First-principles data

RS-DDH+SOC run on Sr₂CdTeO₆ (C2/m) finished: theoretical largest spacing between adjacent energy levels near the Fermi level = 4.268 eV, theoretical electronic gap between occupied and empty levels = 4.268 eV [lab value: Sr2CdTeO6 (P21/c): band gap 3.8 eV (powder, diffuse reflectance)]
PBEsol run on Ag₃AuIn₈ (P422) finished: atomic volume = 21.7 Å³ per atom
PBEsol run on Ge₇S₂Se₂Te₃ (Cm), Ga_Ge (site 6 of 7), 1 of 28 replaced finished: ΔE_sub = -0.02 eV
PBEsol run on Hf6Zn5CoN2 (Ima2), middle pair (remark: doubtful: the average over energy may be far from the value at the Fermi level itself, and can even change the other way) finished: D(E) averaged from about 0.4 eV below to about 0.4 eV above E_F = 0.581 states/eV per atom
r²SCAN run on CaLaZn (I4mm), (110) face, slab thickness = 5.1 Å finished: surface formation energy = 0.71 J/m²
PET-OMAD-S (machine-learned potential) run on Sr3PbTe4 (P4/mmm) finished: elastic stiffness c44 = 11.62 GPa, Poisson's ratio ν_H in the Hill approximation = 0.254, longitudinal wave velocity of the polycrystalline aggregate = 3.248 km/s, transverse elastic wave velocity in the polycrystal = 1.865 km/s, Θ_D (elastic) = 187.7 K
r²SCAN run on BaMg2Bi2 (I4/mmm), (101) surface, 17.6 Å film finished: electron affinity = 3.66 eV
MACE-MPA-0+D3(BJ) (machine-learned potential) run on high quartz (silicon dioxide) finished: ΔH_f = -2.99 eV atom⁻¹ [lab value: SiO2 (chalcedony, P3121): formation enthalpy -909.11 kJ/mol (298.15 K)]
HSE06 run on Y3Pd2 (P4/mbm), neutral Y interstitial, 30-atom cell (remark: doubtful: a label or description may not fit the structure that was computed) finished: D(E) averaged from about 0.4 eV below to about 0.4 eV above E_F = 0.726 states/eV per atom
HSE06 run on GdPdSb (P6₃mc), (10-10) face, slab thickness = 15.8 Å finished: D(E) averaged from about 0.2 eV below to about 0.2 eV above E_F = 0.158 states/eV per atom, spin polarization P close to the Fermi level = 76.39 %, largest on-site spin moment = 7.113 μB
PBEsol run on Hf₂AlC MAX phase, (10-10) face, slab thickness = 14.0 Å finished: D(E) averaged from about 0.2 eV below to about 0.2 eV above E_F = 0.461 states/eV per atom
PBEsol run on ordered Hf₀.₅Zr₀.₅PdCuAl (P-4m2), Zn_Al (site 1 of 2), 1 of 8 replaced finished: D(E) averaged from about 0.4 eV below to about 0.4 eV above E_F = 0.447 states/eV per atom
WC run on SrCa₂Au₃ (P4/mmm) finished: D(E) averaged from about 0.2 eV below to about 0.2 eV above E_F = 0.641 states/eV per atom
SG4 run on ordered GaP₀.₂As₀.₆Sb₀.₂ (Cm), S_Sb, 1 of 5 replaced (remark: doubtful: it includes the strain energy of another functional's geometry) finished: ΔE_sub = -0.48 eV
r2SCAN+D3(BJ) run on TiSn₃S₈ (P2/m), 2D sheet, 1L finished: ΔH_f = -0.72 eV atom⁻¹
PBEsol run on Zr6FeCo5 (Cmmm), (010) surface, 6.7 Å film finished: magnetic moment per atom = 0.04 μB per atom